First-principles data

Ag2CuIn2 (C2/m, no. 12) by DFT (PBEsol) → V/N 18 Å³/atom
rhodium (Rh) (Cmcm, no. 63) by PET-OMat-S (machine-learned potential) → V/N 14 Å³/atom; vs experiment: Rh (Fm-3m): volume 13.75 Å³/atom (diffraction)